Computed values

With DFT-r2SCAN, we obtain for the lithium copper aluminum selenide LiCuAl2Se4 (I-42m) (remark: without LO-TO splitting) a highest-frequency Γ mode without LO–TO splitting of 413 1/cm.
Calculations on the lutetium bismuth telluride Lu2BiTe (R-3m) with DFT-r2SCAN (remark: without LO-TO splitting) yield a highest-frequency Γ mode without LO–TO splitting of 136 1/cm.
With DFT-r2SCAN, we obtain for TiFe4Pd intermetallic (F-43m) (remark: doubtful; without LO-TO splitting) a highest-frequency Γ mode without LO–TO splitting of 406 1/cm.
Calculations on HgSb2S2Cl2 (C2/m) (on the lattice of HgSb2Se2Cl2) with DFT-r2SCAN (remark: without LO-TO splitting) yield a highest-frequency Γ mode without LO–TO splitting of 313 1/cm.
With DFT-HSE06, we obtain for HfSnSi2CGe3 (Cm) (remark: without LO-TO splitting) a highest-frequency Γ mode without LO–TO splitting of 718 1/cm.
With optB88-vdW, we obtain for ordered W0.5Mo0.5Se2 (Cm) (remark: without LO-TO splitting) a highest-frequency Γ mode without LO–TO splitting of 323 1/cm.
Calculations on Zn3Cd3SeTe5 (P3m1) with DFT-r2SCAN (remark: without LO-TO splitting) yield a highest-frequency Γ mode without LO–TO splitting of 198 1/cm.
Calculations on iron monosilicide (P6/mmm) (on the lattice of FeGe) with DFT-HSE06 (remark: without LO-TO splitting) yield a highest-frequency Γ mode without LO–TO splitting of 332 1/cm. When unstrained FeSi (cubic B20, P213) is measured, the highest zone-centre phonon is 436 cm⁻¹ (Raman scattering).
With DFT-r2SCAN, we obtain for the beryllium gallium aluminum selenide BeGaAlSe4 (I-4) (+1.6% biaxial strain in the (001) plane, other dimensions held) (remark: without LO-TO splitting) a highest-frequency Γ mode without LO–TO splitting of 466 1/cm.
With EAM (force field), we obtain for TaWMo2 intermetallic (C2/m) (remark: without LO-TO splitting) a highest-frequency Γ mode without LO–TO splitting of 265 1/cm.
With PET-OMat-S (machine-learned potential), we obtain for Cu2GeSSe2 (Cmc21) (remark: without LO-TO splitting) a highest-frequency Γ mode without LO–TO splitting of 299 1/cm.
Calculations on GaAl3BAs5 (R3m) (-2.25% biaxial strain in the (0001) plane) with DFT-HSE06 (remark: without LO-TO splitting) yield a highest-frequency Γ mode without LO–TO splitting of 657 1/cm.
With HSE03, we obtain for the yttrium boride YB (Cmcm) (remark: without LO-TO splitting) a highest-frequency Γ mode without LO–TO splitting of 939 1/cm.
With DFT-HSE06, we obtain for NbCu2 intermetallic (I4/mmm) (on the lattice of NbPt2) (remark: without LO-TO splitting) a highest-frequency Γ mode without LO–TO splitting of 190 1/cm.
With r2SCAN+D3(BJ), we obtain for Ruddlesden–Popper Sr3Ti2O7 (remark: without LO-TO splitting) a highest-frequency Γ mode without LO–TO splitting of 699 1/cm.
Calculations on In4NP2Sb (P3m1) with DFT-HSE06 (remark: without LO-TO splitting) yield a highest-frequency Γ mode without LO–TO splitting of 532 1/cm.